Simulation summary

* NaTlS3 (Cm, #8): r²SCAN+rVV10 formation energy -0.52 eV per atom
* ScPt2In (Fm-3m, #225): r²SCAN+rVV10 magnetization M 0.00 μB per atom
* (510) Zr5S2 surface (C2/c, #15): r2SCAN WF 3.63 eV
* Ti3Ir3Al2 (R3m, #160): r2SCAN average volume per atom 14.6 A^3/atom
* ErPdSn (P-62m, #189): r2SCAN formation energy -0.98 eV per atom
* NaYBeF6 (P2_1/m, #11): r2SCAN average volume per atom 12.3 A^3/atom
* HfMoO4 (P2/c): r²SCAN0 average volume per atom 11.7 A^3/atom
* HoTa7O19 (P-6c2): r2SCAN shear modulus G 59 GPa, Young's modulus E 162 GPa
* anti-Ruddlesden-Popper Ba4Sb2O (I4/mmm): r2SCAN magnetization M 0.00 μB per atom
* Zr3Co8Zn (R3m): r2SCAN r2SCAN saturation magnetization μ_0M_s 0.67 T, magnetocrystalline anisotropy field from self-consistent r2SCAN calculations 0.51 T, self-consistent r2SCAN energy-product limit 89 kJ/m³, self-consistent magnetic hardness factor κ at the r2SCAN level 0.62
* CdZn4S5 (P3m1, #156): r2SCAN average volume per atom 20.7 A^3/atom
* (112) Sc2Rh3Au3 surface (Pmmm, #47): r2SCAN WF 4.58 eV
* MgAl2GeN4 (Pmn2_1, #31): AFQMC on cohesion (against r²SCAN) change in cohesive energy on going from DFT to auxiliary-field QMC 0.04 eV per atom
* BiInS3 (P2_1/m, #11): GW (G0W0@HSE06) computed E_gap 1.94 eV [experiment: BiInS3 (Pnma): band gap = 1.3 eV (film, 500 nm, optical absorption)]
* (111) SrPd4Si surface (Pnma, #62): r2SCAN WF 3.58 eV
* Ca2Ce2H9 (I4/mmm, #139): r2SCAN (remark: the magnetic order is undecided) maximum local magnetic moment 0.90 μ_B, saturation magnetic polarisation Js 0.00 T, absolute DOS spin polarization at EF 0.00 %, energy of the lowest non-ferromagnetic order relative to the ferromagnetic state -1 meV per magnetic atom